Benchmark for Th2Se5 (Pbcn)

Volume. Calculations give 25.33 Å³/atom with RPBE, 24.45 Å³/atom with r2SCAN+D4, 24.63 Å³/atom with r2SCANh, 24.4 Å³/atom with SCAN, 24.24 Å³/atom with revTPSS, 23.69 Å³/atom with PBEsol, 24.39 Å³/atom with HSE06, 24.42 Å³/atom with PBE0, 24.72 Å³/atom with r2SCAN, 23.32 Å³/atom with HSE06+D3, 26.4 Å³/atom with BLYP, 24.02 Å³/atom with MS2, 25.16 Å³/atom with BEEF-vdW and 24.74 Å³/atom with PBE. In the lab it is 24.07 Å³/atom (diffraction).